First-principles data

Task: estimate the PBEsol result for W2C (Pnnm).
Answer: density of states within about 0.2 eV of the Fermi energy 0.500 states/eV per atom, shear modulus (VRH average) 182.3 GPa, VRH Young's modulus 467.2 GPa, energy difference ΔE with respect to the Pbcn phase 4.82 meV/atom, Poisson's ratio from the Hill-averaged bulk and shear moduli 0.281 and longitudinal sound velocity v_l (polycrystalline) 5.918 km s⁻¹
Experiment gives W2C (P-31m) a Poisson's ratio of 0.286 (polycrystal). Experiment gives W2C (close-packed hexagonal, P63/mmc) a Young's modulus of 421 GPa.

Q: What does PBEsol give for trigonal GaIn2Te2Se (P3m1) (-4.5% equibiaxial strain in (0001))?
A: The density of states within about 0.2 eV of the Fermi energy is 0.396 states/eV per atom and the mean in-plane stress σ_∥ (positive = tensile) is -3.051 GPa.

Q: What does LAK give for rock-salt HfN (Fm-3m)?
A: The density of states within about 0.2 eV of the Fermi energy is 0.289 states/eV per atom and the ⟨v_F⟩ is 11.26 10⁵ m/s.

Task: estimate the PBEsol result for orthorhombic SnNiCu2 (Amm2).
Answer: density of states within about 0.2 eV of the Fermi energy 0.435 states/eV per atom

Q: What does PBEsol give for hexagonal AgSc2SiN4 (P-6m2) (constrained to the Sc2AgGeN4 lattice) (remark: doubtful)?
A: The density of states within about 0.2 eV of the Fermi energy is 0.171 states/eV per atom.

Q: What does PW91 give for monoclinic Sn2Cu3Ag3 (Pm)?
A: The density of states within about 0.2 eV of the Fermi energy is 0.287 states/eV per atom.

Task: estimate the PBEsol result for trigonal Pb2CGe (P3m1).
Answer: density of states within about 0.2 eV of the Fermi energy 0.320 states/eV per atom, shear modulus (VRH average) 20.77 GPa, VRH Young's modulus 55.53 GPa, stiffness matrix element C11 83.08 GPa, stiffness matrix element C12 38.98 GPa and stiffness matrix element C13 42.28 GPa

Task: estimate the PBEsol result for monoclinic ordered Ta0.6Nb0.4C (C2/m).
Answer: density of states within about 0.2 eV of the Fermi energy 0.328 states/eV per atom